Calculated properties

At the hybrid DFT (HSE06) level, the (100) facet of tetragonal Ca1 Rb1 Sb1 (P4/nmm, no. 129) (13.3 Å slab) shows an ionization energy of 3.8 eV.

According to HLE17, the (100) facet of orthorhombic Al4 As4 Ga1 P1 (Imm2, no. 44) (6.0 Å slab) has an ionization energy of 6.6 eV.

At the DFT (PBEsol) level, the (001) facet of orthorhombic Cl4 Cu2 K1 Li1 (I222, no. 23) (8.0 Å slab) shows an ionization energy of 5.4 eV.

According to r²SCAN+rVV10, an isolated sheet of monoclinic Bi1 Ge1 Sb1 Te4 (C2/m, no. 12) (1L nanosheet) has an ionization energy of 5.1 eV.

At the hybrid DFT (HSE06) level, the (101) facet of tetragonal Al1 Ga1 Se4 Sr1 (P4/nbm, no. 125) (12.0 Å slab) shows an ionization energy of 6.4 eV.

According to optB88-vdW, an isolated sheet of trigonal Ag2 Cl6 Hf1 (P-31m, no. 162) (1L nanosheet) has an ionization energy of 7.1 eV.

At the sX-LDA level, the (110) surface of HfNH (F-43m) (5.2 Å film) shows an ionization energy of 5.3 eV.

At the hybrid DFT (HSE06) level, the (010) facet of orthorhombic Cd1 Te1 (Pbca, no. 61) (13.8 Å slab) shows an ionization energy of 5.9 eV. As measured, Cd1 Te1 (F-43m) has an ionisation energy of 5.8 eV.

According to DFT (r2SCAN), the (100) facet of orthorhombic Cl1 Cs1 O2 (Cmcm, no. 63) (6.5 Å slab) has an ionization energy of 4.8 eV.

At the MS-B86bl level, the (001) surface of ZrS2 (Fd-3m) (12.9 Å film) shows an ionization energy of 5.8 eV. In experiments on ZrS2 (P-3m1), the ionisation energy is 6.9 eV (single crystal, (001) face, photoemission threshold).

According to TM, an isolated sheet of monoclinic In1 Si1 Te3 (C2/m, no. 12) (1L nanosheet) has an ionization energy of 5.3 eV.

At the DFT (r2SCAN) level, the (0001) facet of rhombohedral La1 O3 Y1 (R-3, no. 148) (10.2 Å slab) shows an ionization energy of 2.9 eV.